| crystal | space group | system | experiment | functional | remark | mean atomic volume [A^3/atom] |
|---|---|---|---|---|---|---|
| La$_{2}$SbTe | R3m | - | - | GGA-PBEsol | - | 34 |
| Sn$_{5}$GeSi$_{3}$C | Cm | - | - | PET-MAD-S 1.6 (machine-learned potential) | - | 25 |
| H$_{2}$Pb$_{2}$SOI$_{2}$ | Cm | - | - | rev-vdW-DF2 | - | 25 |
| calcium difluoride | Fm$\bar{3}$m | +1% biaxial strain in the (110) plane | unstrained CaF2 (Fm-3m): volume 13.58 Å³/atom (diffraction) | PET-OMat-S (machine-learned potential) | - | 14 |
| Cu$_{3}$Co$_{4}$Ge$_{2}$ | P$\bar{3}$m1 | - | - | HSE | doubtful | 13 |
| Ca$_{2}$VO$_{3}$ | C2/m | - | - | HSEsol | - | 12 |
| Nb$_{3}$Rh | Pm$\bar{3}$n | - | volume 16.73 Å³/atom (diffraction) | AM05 | - | 17 |
| In$_{2}$AlGaP$_{3}$As | Cm | +1% biaxial strain in the (010) plane | - | r²SCAN | - | 24 |
| CuGePTe | R3m | - | - | HSEsol | - | 22 |
| Ga$_{3}$BN$_{4}$ | P$\bar{4}$3m | - | - | B3LYP | - | 10 |
| Cu$_{6}$S$_{2}$Se | I4/mmm | - | - | HISS | - | 15 |
| VMoP$_{2}$ | Imm2 | - | - | r²SCAN+D3(BJ)-ATM | - | 14 |